tetragonal strontium disilicide [P4/nmm]
functional: DFT (PBEsol)
remark: doubtful: two programs disagree under PBEsol
bulk resistivity × MFP, c direction: 21.29 10⁻¹⁶ Ω m²

Ga4P3N [P63mc]
functional: DFT (PBEsol)
maximum phonon frequency at Γ (simulation cell): 558.0 cm⁻¹
ΔH_mix relative to GaN (P63mc) and GaP (P63mc): 100.3 meV/atom

monoclinic Ga2AlPTe3 [Cm]
functional: r2SCAN meta-GGA
cell length a: 13.59 Å
unit cell dimension b: 4.077 Å
lattice parameter c: 7.144 Å
density: 4.926 g/cm3
mean nearest-neighbour (NN) spacing: 2.495 Å
angle between the a and c axes of the conventional cell: 98.88 degrees

Gd2S3-type scandium(III) oxide [Pnma]
functional: HISS
theoretical bandgap: 4.8 eV
experimental value: Sc2O3 (Ia-3): band gap = 6.3 eV

tetragonal BaSrW2O8 [I-4m2]
functional: r2SCAN meta-GGA
volume: 18 A^3/atom

AlB3As4 [R3m], on the lattice of AlB3P4
functional: TM
N(E) within ~0.2 eV of E_F: 0.112 states/eV per atom

orthorhombic SnZn4S5 [Imm2]
functional: HSE06 hybrid DFT
density: 4.055 g/cm3
mean nearest-neighbour (NN) spacing: 2.386 Å
cell length a: 3.867 Å
unit cell dimension b: 20.78 Å
lattice parameter c: 5.509 Å
mean first-shell distance at the S site: 2.402 Å

tetragonal Y3PdGa2 [P4/mmm]
functional: PBEsol+DMFT
largest persistent d-electron local moment in the paramagnet: 0.016 Bohr magnetons
largest instantaneous d-shell moment m_inst: 0.761 Bohr magnetons
quasi-particle mass in units of the bare band mass: 1.003

trigonal Pb4Si3C [P3m1]
functional: PET-OMAD-S (machine-learned potential)
Hill-averaged shear modulus G_H: 17.59 GPa
Hill-averaged Young's modulus: 47.17 GPa
second-order elastic constant C11: 80.43 GPa
second-order elastic constant C12: 33.79 GPa
second-order elastic constant C13: 29.01 GPa
second-order elastic constant C33: 102.6 GPa

MgLa2N2 [I4/mmm]
functional: HSE06 hybrid DFT
theoretical bandgap: 0.0 eV

cubic RuAuZn2 [Fm-3m]
functional: PET-MAD-S 1.6 (machine-learned potential)
minimum optical phonon frequency ω_min at the Γ point (imaginary modes negative): 147.1 cm⁻¹

delafossite YCuO2 [R-3m], -2% biaxial strain in the (11-20) plane
functional: HSE06 hybrid DFT
volume: 15 A^3/atom

ZnGeN2 [I-42d], +1% biaxial strain in the (001) plane, other dimensions held
functional: r2SCAN meta-GGA
E_strain: 2.652 meV/atom
mean biaxial stress (tension positive): 3.912 GPa

Ca2MgTe3 [P-3m1]
functional: HSE06 hybrid DFT
theoretical smallest valence-to-conduction band gap at the same k-point: 3.181 eV

WCl6 [R-3], at 2 GPa
functional: GLLB-SC
theoretical smallest valence-to-conduction band gap at the same k-point: 2.772 eV

AlIn2GaO6 [P-6m2]
functional: r2SCAN meta-GGA
remark: doubtful: two programs disagree under PBEsol
mean κ_lat (T = 300 K): 22.18 W/m-K
lattice thermal conductivity κ_⊥ (normal to c) at room temperature: 23.70 W/m-K
κ_l,avg (300 K, no isotope scattering): 22.26 W/m-K

monoclinic ZrS2Br2 [C2/m]
functional: DFT-LDA
minimum optical phonon frequency ω_min at the Γ point (imaginary modes negative): 65.17 cm⁻¹

trigonal ordered Sn0.125Ge0.75Si0.125 [P3m1]
functional: r2SCAN meta-GGA
volume: 24 A^3/atom

trigonal ScGeTe3 [P-31m]
functional: HSE06+D3(BJ)
remark: without LO-TO splitting
highest Γ-point phonon frequency: 314 cm⁻¹

tetragonal HfTiSi [P4/nmm]
functional: r2SCAN meta-GGA
N(E) within ~0.2 eV of E_F: 0.778 states/eV per atom
free-carrier plasma energy averaged over all directions: 3.942 eV
unscreened plasma energy in the basal plane: 4.339 eV
Drude plasma energy ħω_p along the c axis: 2.993 eV
orientation-averaged ρλ product: 11.90 10⁻¹⁶ Ω m²
basal-plane ρλ: 9.725 10⁻¹⁶ Ω m²

tetragonal FeCoNi [I4mm]
functional: DFT (PBEsol)
formation enthalpy: 0.0 eV atom⁻¹

monoclinic Tl2HfZrS4Cl2 [Pm]
functional: PET-OMat-S (machine-learned potential)
formation enthalpy: -1.4 eV atom⁻¹

cubic Y6Al2O [Fm-3m]
functional: revTPSS
remark: doubtful: the average over energy may be far from the value at the Fermi level itself, and can even change the other way
N(E) within ~0.2 eV of E_F: 0.836 states/eV per atom

tetragonal SbTeO [I4/mmm]
functional: r2SCAN meta-GGA
N(E) within ~0.2 eV of E_F: 0.151 states/eV per atom